Simulation summary

Task: estimate the an optimally tuned hybrid with spin-orbit coupling result for chalcopyrite zinc silicon diphosphide.
Answer: calculated band gap 2.1 eV
When it is measured, the band gap is 2.17 eV (chalcopyrite).

Task: estimate the HSE result for GeInSe3 in R-3, rhombohedral.
Answer: calculated least direct gap 1.82 eV

Task: estimate the GGA-PBEsol result for Na2MgSiO4 in Pc (temperature: 300).
Answer: lattice thermal conductivity along c at 300 K by the Boltzmann equation in PBEsol 6.09 W/(m K)

Task: estimate the r²SCAN, from the optical spectrum result for Mg3Pd in P63/mmc, hexagonal.
Answer: plasma energy of the free electrons 6.83 eV

Task: estimate the r²SCAN result for NSiV3 in Cmcm, orthorhombic.
Answer: shear modulus 120 GPa and Young's modulus 308 GPa

Task: estimate the the Boltzmann equation for a metal (r²SCAN, scaled by Ziman's formula, with PBEsol's spin-orbit correction) result for B3TiW in Cmcm, orthorhombic (spin-orbit: if heavy).
Answer: phonon-limited resistivity at 77 K by Ziman's formula in r2SCAN, with any correction for spin-orbit coupling 1.39 μΩ cm

Q: What does HSE give for AsCu3S4 in P-43m, cubic?
A: The static dielectric constant is 10.

Task: estimate the r²SCANh result for LiNbO3-type lithium metatantalate.
Answer: formation energy -3.0 eV per atom
In the lab, it shows a formation enthalpy of -1419.2 kJ/mol, or -2.9418 eV/atom (hexagonal, 298 K).

Q: What does r²SCAN, harmonic give for Pd5Ge2 in C2/c?
A: The lowest optical phonon at Γ (negative if imaginary) by r2SCAN is 42 cm⁻¹, the highest phonon at Γ without the LO shift by r2SCAN is 269 cm⁻¹, the lowest phonon among the waves that double the cell (negative if imaginary) by r2SCAN is 22 cm⁻¹, the most imaginary phonon (negative, or 0 if there is none) by r2SCAN is 0 cm⁻¹, the top of the phonon spectrum by r2SCAN is 269 cm⁻¹ and the mean phonon frequency by r2SCAN is 137 cm⁻¹.

Q: What does r²SCAN give for the (201) surface of ScHf5Si4 in P4/m?
A: The surface energy is 2.0 J/m².

Task: estimate the r²SCAN+DMFT at 600 K with a fixed double counting result for Fe3InSi2 in P6/mmm, hexagonal.
Answer: daylight transmittance of a metal's 10 nm film by DMFT 34 %, paramagnet's gap in DMFT's optics 0.0 eV, weight of the conductivity under 0.5 eV by DMFT, as a share of the bands' 72 %, absorption coefficient at 5000 nm by DMFT 32.3 per μm, reflectance at 5000 nm by DMFT 85 % and solar absorptance of a flat surface by DMFT 47.4 %

Task: estimate the r²SCAN+U result for cupric iodate (Cu(IO3)2) in P21, monoclinic.
Answer: highest vibration at Γ, without the longitudinal shift 803 cm⁻¹, share of the strongest infrared line in the strength of all 23 %, strength of the strongest infrared line 1304 km/mol per formula unit and strength per volume of all the infrared lines 42.72 km/mol per Å³

Task: estimate the r²SCAN result for ScSe2 in C2/m, monoclinic.
Answer: calculated band gap 0.4 eV

Task: estimate the r²SCAN result for Ca4GdSe5 in I4/m, tetragonal.
Answer: volume 26 Å³ per atom

Task: estimate the r²SCAN with independent particles and HSE06's gap, at long wavelengths result for monoclinic magnesium wolframate (gap: HSE06, wavelength: 589, thickness: 500).
Answer: long-wave refractive index by independent particles 2.092 and long-wave birefringence by independent particles 0.101
When it is measured, the refractive index is 1.988 (at 633 nm, least principal value, prism coupler).

Task: estimate the a photodiode's simulation (drift-diffusion, with HSE06's gap and AMSET on r²SCAN's bands) result for Ba3ZnO4 in R-3c.
Answer: bandwidth-efficiency product 0.00 GHz and quantum efficiency at 355 nm 0.00 %